HSE gives TlAlS2 (I4/mcm) a volume of 25.2 Å³/atom. In experiments on SiO2 (amorphous), the transverse speed of sound is 3.76 km/s. In experiments on SiO2 (amorphous, fused quartz), the Young's modulus is 73 GPa and the longitudinal speed of sound is 5968 m/s. In experiments on SiO2 (amorphous, fused silica), the shear modulus is 31.2 GPa (listed as c44 of the isotropic solid). In experiments on SiO2 (amorphous, vitreous), the Poisson's ratio is 0.17 (298 K). GGA-PBEsol predicts that SiO2 (Pna21) has a shear modulus (Hill average) of 31.26 GPa, a Young's modulus (Hill average) of 56.74 GPa, a Poisson's ratio (Hill average) of -0.092, a longitudinal speed of sound in a polycrystal of 5.135 km/s and a transverse speed of sound in a polycrystal of 3.781 km/s. HSE predicts that MoPdNi2Ge2 (P4mm) has an energy of formation of -0.28 eV/atom. PET-MAD-S 1.6 (machine-learned potential) gives In2Ga5AlN8 (P3m1) a volume of 12.3 Å³/atom. r²SCAN gives Li2BaSe2 (I4/mmm) a calculated band gap of 2.13 eV. SG4 predicts that TaVMn2 (Cmmm) has a volume of 12.7 Å³/atom. PET-MAD-S 1.6 (machine-learned potential) gives Zn2GaAl2 (I4/mmm) (remark: without LO-TO splitting) a top optical phonon of 341 cm-1. r²SCAN gives LuAu4 (I4/mmm) (keeping the LaAu4 lattice) (remark: without LO-TO splitting) a top optical phonon of 158 cm-1. PET-OMat-S (machine-learned potential) predicts that CuBiTiS4 (Imma) (on the lattice of CuBiHfS4) has a lowest optical phonon at the zone centre (negative if imaginary) of -110.6 cm⁻¹. Measurements on MgO2 (Pa-3) find an optical gap of 4.41 eV (nanostructure, UV-Vis absorption). r²SCAN+rVV10 gives MgO2 (Pa-3) ((001)-plane biaxial strain: -3%) a calculated smallest direct gap of 4.762 eV. AM05 gives YV2Ga2 (I4/mmm) a density of states within about 0.2 eV of the Fermi level of 0.968 states/eV per atom. GGA-PBEsol gives Sn2HfSiO8 (Cmmm) a bulk modulus of 219 GPa.